## Tl2SiF6 (Fm-3m)
PBEsol results
average electron effective mass: 0.53 mₑ

## hcp Cd, under 1 GPa
WC results
atomic volume: 20.3 Å³ per atom
experiment: Cd (P63/mmc) at ambient pressure: volume 21.59 Å³/atom (diffraction)

## CsCaH3 (#221)
PET-OMAD-S (machine-learned potential) results
polycrystalline longitudinal sound velocity: 4.126 km/s
vt (polycrystal): 2.659 km/s
elastic Debye temperature θD: 327.5 K

## cubic AlP, under 1.5 GPa
PBEsol results
atomic volume: 20.1 Å³ per atom